First-principles data

PBE0 predicts that B3AsP2 [R3m] has an average volume per atom of 12.2 Å³ per atom.

HSE predicts that Ra2SrF6 [I4/mmm] has an average volume per atom of 19.9 Å³ per atom.

r²SCAN predicts that RbNaHfO3 [Cmcm] has an average volume per atom of 16.6 Å³ per atom.

r²SCAN gives Nb2BeGe [P2_1/m] an average volume per atom of 14.7 Å³ per atom.

r²SCAN predicts that ordered ZrTe0.5S0.5 [P-6m2] has an average volume per atom of 20.9 Å³ per atom.

r²SCAN gives ReO3 [P6/mmm] an average volume per atom of 14.4 Å³ per atom. In experiments on ReO3 (Pm-3m), the volume is 13.02 Å³/atom (diffraction).

HSE predicts that BaTeO3 [R3m] has an average volume per atom of 19.0 Å³ per atom. Experiment gives BaTeO3 (P21/m) a volume of 18.76 Å³/atom (diffraction).

r²SCAN+rVV10 gives CsHgScI6 [R3] an average volume per atom of 44.0 Å³ per atom.